First-principles data

Cadmium on the silver site (Cd_Ag) (4-fold site) in tetragonal Ba₂PdAg₃Sb₄ (No. 115) (1/12 substitution) was studied in r²SCAN+SOC, where its N(E) within ~0.4 eV of EF equals 0.394 states/eV per atom.
Sulfur on the chlorine site (S_Cl) in rhombohedral YOCl (1/8 substitution) was studied in DD-RSH-CAM (remark: doubtful: differences from other cells or methods may come from unequal k-meshes, smearings or other settings), where its largest on-site spin moment equals 0.517 μB.
Within PET-OMAD-S (machine-learned potential), a neutral missing selenium atom (V_Se) (next to 1 Mo and 2 Re) in orthorhombic Mo₃ReS₄Se₄ (No. 25) (24-atom supercell, elemental reference states) (remark: doubtful: it includes the strain energy of another functional's geometry) is found to have a defect formation enthalpy ΔHf of 1.7 eV.
Within DFT (r2SCAN), a neutral Nb-on-Rh antisite in Nb2RhCo2 (P4/mbm) (30-atom cell) is found to have a N(E) within ~0.4 eV of EF of 0.704 states/eV per atom.
Within hybrid DFT (HSE06), a neutral In vacancy (site 1 of 4) in In4Ga3AlP8 (Pm) (32-atom cell) (remark: doubtful: the moment doesn't fit the electron count, so bands are partly filled on this k-mesh) is found to have a calculated largest gap near EF of 0.935 eV, a calculated HOMO-LUMO gap of 0.000 eV, a cell spin magnetic moment of 1.5 μB and a largest on-site spin moment of 0.484 μB.
Within DFT-LDA, the (110) surface of Ti2ZnAl (P4/mmm) (3.9 Å film) is found to have a N(E) within ~0.2 eV of EF of 1.810 states/eV per atom.
Within mBEEF, a neutral Sn-on-S antisite in CuSn2SeS3 (R-3m) (28-atom cell) is found to have a N(E) within ~0.4 eV of EF of 0.266 states/eV per atom.
Within hybrid DFT (HSE06), the (100) surface of PdAu4Ag3 (I4/mmm) (10.1 Å film) is found to have a calculated Eg of 0.0 eV.
Cd substituting for Co (site 1 of 2) in YCo3O6 (C2/m) (1 in 9) was studied in DFT (PBEsol), where its cell spin magnetic moment equals 1 μB and its largest on-site spin moment equals 0.108 μB.
Within BEEF-vdW, the (10-10) surface of Hf2Pd3In (P-3m1) (12.0 Å film) is found to have a N(E) within ~0.2 eV of EF of 0.702 states/eV per atom.
cubic AlN (No. 225) was studied in DFT (r2SCAN), where its volume equals 8 Å3/atom. Experiment gives AlN (P63mc) a volume of 10.43 Å³/atom (diffraction).
Within SG4, silver on the platinum site (Ag_Pt) in monoclinic PtPd₃P (No. 12) (1/6 substitution) is found to have a N(E) within ~0.4 eV of EF of 0.460 states/eV per atom.
The (001) surface of Ti3Nb2 (I4/mmm) (7.3 Å film) was studied in r²SCAN+D3(BJ), where its E_vac − EF equals 3.3 eV.
Within DFT (r2SCAN), the (11-20) surface of Ti4AuZnC2 (P-6m2) (7.6 Å film) is found to have a mean nearest-neighbour distance of 2.194 Å, a film thickness (nucleus to nucleus) of 6.548 Å and a shortest interatomic distance of 1.999 Å.
Within DFT (r2SCAN), monoclinic Sr₂Ir₂Si (No. 15) is found to have an E_f of -0.6 eV/atom.
hexagonal Y₂CS (No. 194) was studied in hybrid DFT (HSE06), where its calculated Eg equals 0.7 eV.